DFT results

At the DFT (PBEsol) level, Cu2AuGaSe4 (No. 121) shows a cell volume per atom of 22.0 Å³/atom.
At the DFT (PBEsol) level, Ag6Cu (No. 12) shows a formation enthalpy of 0.04 eV per atom.
At the BLYP level, CsYMnCl6 (No. 162) (remark: doubtful: it includes the strain energy of another functional's geometry) shows a formation enthalpy of -2.04 eV per atom.
At the DFT (PBEsol) level, MnCoZn2 (No. 139) (at 3 GPa) shows an elastic stiffness coefficient c12 of 167.2 GPa, an elastic stiffness coefficient c13 of 136.2 GPa, an elastic stiffness coefficient c33 of 188.0 GPa, an elastic stiffness coefficient c44 of 115.8 GPa, a maximum local spin moment of 3.183 μ_B and a Poisson's ratio νH in the Hill approximation of 0.337.
According to r2SCAN meta-GGA, VFe8 (No. 139) (+1.5% (001) biaxial strain, out-of-plane dimension fixed) (remark: doubtful) has a net spin moment of 1.94 μB/atom.
At the HSEsol level, AgCo4Ni3 (No. 156) ((0001) biaxial strain, ε = -2.25%) (remark: doubtful: the cells may be in different spin or electronic states, so their differences needn't come from the stated change) shows a net spin moment of 1.29 μB/atom.
At the rev-vdW-DF2 level, 4H(a)-TaSe2 (+5.4% [1-100]/[0001] shear strain) shows a density of states within about 0.4 eV of the Fermi energy of 0.680 states/eV per atom, a strain energy per atom of 0.487 meV atom⁻¹ and a shear stress of -0.316 GPa.
According to PET-MAD-S 1.6 (machine-learned potential), MgPd5Ag2 (No. 139) has a lowest zone-centre optic mode frequency (negative when imaginary) of 91.87 cm^-1.
At the SCAN level, Ag2CdSnTe4 (No. 121) (under uniaxial strain of -1% in the [001] direction) shows a calculated band gap Eg of 0.00 eV.
At the DFT-LDA level, Co2PtGa3 (No. 123) (at the lattice parameters of Ru2PtGa3) shows a calculated band gap Eg of 0.00 eV.
At the MEAM (force field) level, L10 CoPt (No. 123) ((001) biaxial strain, ε = -1.5%) shows a cell volume per atom of 13.4 Å³/atom. Measurements on unstrained CoPt (P4/mmm) find a volume of 13.34 Å³/atom (diffraction).
At the TPSS level, Sc3Ga (No. 194) shows a density of states within about 0.2 eV of the Fermi energy of 1.690 states/eV per atom.
According to HSE06 hybrid DFT, Pb5SnZnSe7 (No. 160) has a calculated band gap Eg of 0.57 eV.
At the HSE06+D3 level, C3I3N3 (R-3c) (at 1.5 GPa) shows a calculated band gap Eg of 3.55 eV.
At the r2SCANh level, Sc4C3 (No. 220) ((110) biaxial strain, ε = -0.8%) shows a calculated band gap Eg of 1.01 eV.
At the SOGGA level, GaB2NP2 (No. 156) shows a hole effective mass mh* harmonically averaged over directions of 0.370 m_0, an arithmetic mean of the Voigt and Reuss shear moduli of 131.5 GPa, a Hill-averaged Young's modulus of 313.9 GPa, an elastic stiffness coefficient c11 of 372.2 GPa and an elastic stiffness coefficient c12 of 73.71 GPa.
According to r2SCAN meta-GGA, ZrBi2 (No. 62) has a ρ of 10.45 g/cm3, an avg. NN distance rNN of 3.075 angstrom, a unit cell dimension a of 7.763 angstrom, a lattice constant b of 4.171 angstrom, a c of 9.994 angstrom and an average Zr-site bond length (9 nearest neighbors) of 3.175 angstrom.
According to HSE06 hybrid DFT, Co3GaGe2 (P6/mmm) has a density of states within about 0.2 eV of the Fermi energy of 0.213 states/eV per atom, a spin polarization near EF of -20.47 % and a maximum local spin moment of 0.481 μ_B.
According to PBE0, CuSiAsS (No. 160) has a calculated band gap Eg of 1.72 eV.
At the HSEsol level, ordered CdS0.4Se0.4Te0.2 (No. 1) (ordered, space group Cm, 47% unlike pairs) shows a density of states within about 0.4 eV of the Fermi energy of 0.061 states/eV per atom.
At the SOGGA11 level, Pb2Cd3SeTe4 (I4mm) (at 1.5 GPa) shows a density of states within about 0.2 eV of the Fermi energy of 0.150 states/eV per atom.
According to AM05, HfNi2Ru4Zn (No. 38) has a calculated band gap Eg of 0.00 eV.
According to DFT (PBEsol), Mo3Ru3Ga2 (No. 160) ((0001) biaxial strain, ε = +3%) has a density of states within about 0.2 eV of the Fermi energy of 0.453 states/eV per atom, a strain energy per atom of 30.05 meV atom⁻¹ and a mean in-plane normal stress in the tension-positive convention of 10.83 GPa.
According to r2SCAN+D3(BJ), SbS2 (No. 12) ((001) biaxial strain, ε = +3%) has a unit cell dimension a of 15.73 angstrom, a lattice constant b of 4.019 angstrom, a c of 11.46 angstrom, a ρ of 4.227 g/cm3, an avg. NN distance rNN of 2.333 angstrom and a shortest center-to-vertex distance in the S coordination polyhedron of 2.061 angstrom.
At the DFT (PBEsol) level, NpCo2Si2 (No. 139) (remark: not the ground state) shows a density of states within about 0.2 eV of the Fermi energy of 1.717 states/eV per atom, a spin polarization near EF of 68.06 % and a maximum local spin moment of 3.140 μ_B.
At the HISS level, Sn6CO2 (P-31m) shows a calculated band gap Eg of 0.00 eV.
At the HSE06 hybrid DFT level, Sc2O3 (No. 61) shows a maximum first-shell O–neighbour separation r_max of 2.207 angstrom.
At the HSE06+D3(BJ) level, V5S2 (No. 139) shows a density of states within about 0.2 eV of the Fermi energy of 0.438 states/eV per atom.
According to r2SCAN meta-GGA, Zr2BiAs (No. 166) has a unit cell dimension a of 3.983 angstrom, a c of 20.38 angstrom, a ρ of 8.299 g/cm3 and an avg. NN distance rNN of 2.777 angstrom.
At the HSE06 hybrid DFT level, LuNi5 (No. 191) (under uniaxial strain of +1% in the [0001] direction) (remark: doubtful) shows a strain energy per atom of 0.944 meV atom⁻¹ and a σ (uniaxial, tension positive) of 2.206 GPa.
At the HSE06 hybrid DFT level, SrSbVO5 (P-1) shows a calculated band gap Eg of 3.52 eV.
At the MEAM (force field) level, VNi (I41/amd) shows a ΔE relative to the CsCl-type structure of 43.56 meV atom⁻¹.